First-principles data

Ti2Rh4Ni2B (I4/mmm), [110] axis strained uniaxially by +2% by PBEsol => mean atomic volume 12.5 Å^3/atom
Ir3CuZn4 (Cmcm) by SevenNet-0 (machine-learned potential) => mean atomic volume 13.9 Å^3/atom
TiNi3 (Pmmn) by PBEsol => mean atomic volume 11.3 Å^3/atom; vs measured: TiNi3 (P63/mmc): volume 11.67 Å³/atom (diffraction)
KNbO3 (Pm-3m), +1% uniaxial strain along [001] by MACE-MPA-0 (machine-learned potential) => mean atomic volume 13.4 Å^3/atom; vs measured: unstrained KNbO3 (P4mm): volume 12.98 Å³/atom (diffraction)
CaPtInSn (Cmc2_1), at p = 2 GPa by HSE06 => mean atomic volume 22.0 Å^3/atom
Co2Ag2Ru3 (Cm) by PBEsol => mean atomic volume 13.5 Å^3/atom
Ag2CuAsSe4 (C2) by PBEsol => mean atomic volume 23.7 Å^3/atom
Sr3PtIn3Sn2 (P-62m), [0001] axis strained uniaxially by +1% by PET-OMat-S (machine-learned potential) => mean atomic volume 28.7 Å^3/atom